DFT results

- orthorhombic SnZrS<sub>3</sub> [Pnma, No. 62]: rev-vdW-DF2 lattice constant a 9.251 angstrom, lattice parameter b 3.730 angstrom, c lattice constant 13.782 angstrom; vs experimental value: a = 9.188, b = 3.717, c = 13.839 Å (diffraction, on the paper's own axes)
- monoclinic Ga2S3 [Cc]: rVV10 enthalpy of formation -0.70 eV per atom; vs experimental value: formation enthalpy -516.3 kJ/mol, or -1.07 eV/atom (298 K)
- CoF2 [P42/mnm]: optB88-vdW enthalpy of formation -1.91 eV per atom; vs experimental value: formation enthalpy -159 kcal/mol (single crystal, 298 K)
- stannite ZnCu<sub>2</sub>GeSe<sub>4</sub> [I-42m, No. 121]: BEEF-vdW enthalpy of formation -0.36 eV per atom
- hcp Tm: RPBE elastic tensor component C<sub>33</sub> 84.9 GPa, elastic tensor component C<sub>44</sub> 27.8 GPa, elastic tensor component C<sub>66</sub> 27.8 GPa; vs experimental value: C33 81.5 GPa (ultrasonic velocities at room temperature), C44 28.2 GPa (ultrasonic velocities at room temperature)
- cubic HgTe [F-43m, No. 216]: rVV10 average volume per atom 37.2 Å³/atom; vs experimental value: volume 34.01 Å³/atom (diffraction)
- rhombohedral CoCO<sub>3</sub> [R-3c, No. 167]: PBE0 bulk elastic modulus 129 GPa; vs experimental value: bulk modulus 125 GPa
- cubic Al [Fm-3m, No. 225]: PBE+D3 bulk elastic modulus 88 GPa; vs experimental value: bulk modulus 76.9 GPa (face-centred cubic, literature experiment)
- gamma-PbCsI<sub>3</sub> [Pnma, No. 62]: revPBE average volume per atom 53.7 Å³/atom; vs experimental value: volume 44.51 Å³/atom (295 K, diffraction)
- orthorhombic MgNaF<sub>3</sub> [Pnma, No. 62]: vdW-DF-cx calculated energy gap 7.05 eV
- orthorhombic Cs<sub>2</sub>SO<sub>4</sub> [Pnma, No. 62]: rVV10 calculated smallest valence-to-conduction band separation at the same k-point 5.09 eV
- orthorhombic RbYTe<sub>2</sub>O<sub>6</sub> [Pnma, No. 62], structure from r2SCAN relaxation: DD-RSH-CAM with spin-orbit coupling calculated smallest valence-to-conduction band separation at the same k-point 5.76 eV
- claudetite (As<sub>2</sub>O<sub>3</sub>): PET-MAD (a learned potential that was trained on r2SCAN), at its own relaxed structure and not DFT's average volume per atom 16.3 Å³/atom; vs experimental value: volume 15.41 Å³/atom (diffraction)
- cubic Be<sub>2</sub>C [Fm-3m, No. 225]: HSEsol enthalpy of formation -0.31 eV per atom; vs experimental value: formation enthalpy -117.15 kJ/mol (298.15 K)
- alpha-NbO<sub>2</sub> [I4<sub>1</sub>/a, No. 88]: BEEF-vdW longitudinal acoustic velocity (v<sub>L</sub>) 7.35 km s⁻¹, transverse acoustic velocity 3.77 km s⁻¹, T<sub>Debye</sub> 546 K; vs experimental value: longitudinal speed of sound 7.832 km/s (tetragonal, 296 K, Hill average from single-crystal constants, ultrasonic pulse), transverse speed of sound 4.069 km/s (tetragonal, 298 K, Hill average from single-crystal constants, ultrasonic pulse), Debye temperature 597 K (from elastic constants, from low-temperature ultrasonic elastic constants)
- Bi2Hg3S2Cl8 [C2/m]: r2SCAN meta-GGA average volume per atom 27.4 Å³/atom; vs experimental value: volume 26.40 Å³/atom (293 K, diffraction)
- spinel Cr<sub>2</sub>MnS<sub>4</sub> [Fd-3m, No. 227]: AM05 magnetic moment 0.14 μB per atom; vs experimental value: net moment 0.176 μB/atom (roughly, in a non-collinear structure of the Yafet–Kittel type, at 1.8 K, by SQUID magnetometry, on a single crystal)
- orthorhombic EuLiPSe<sub>4</sub> [Ama2, No. 40]: r2SCANh calculated smallest valence-to-conduction band separation at the same k-point 1.01 eV; vs experimental value: band gap 2.0 eV
- cubic Laves phase Cr<sub>2</sub>Nb: optB86b-vdW magnetic moment 0.00 μB per atom
- tetragonal Mn<sub>2</sub>BaP<sub>2</sub> [I4/mmm, No. 139]: r2SCAN meta-GGA longitudinal acoustic velocity (v<sub>L</sub>) 4.65 km s⁻¹, transverse acoustic velocity 2.75 km s⁻¹, T<sub>Debye</sub> 324 K; vs experimental value: Debye temperature 348 K (ThCr2Si2-type tetragonal, single crystal, calorimetric, low-temperature heat capacity)
- tetragonal CaC<sub>2</sub> [I4/mmm, No. 139]: revPBE calculated energy gap 1.56 eV
- monoclinic Na<sub>2</sub>Zn<sub>3</sub>Se<sub>4</sub>O<sub>12</sub> [C2/c, No. 15], structure from r2SCAN relaxation: DD-RSH-CAM with spin-orbit coupling calculated smallest valence-to-conduction band separation at the same k-point 7.18 eV
- rock-salt PbTe: r2SCAN+D3 TO phonon frequency at Γ 32.0 cm^-1; vs experimental value: zone-centre TO phonon 32 cm⁻¹
- tetragonal In<sub>3</sub>Ru [P4<sub>2</sub>/mnm, No. 136]: DFT (PBEsol) average volume per atom 22.1 Å³/atom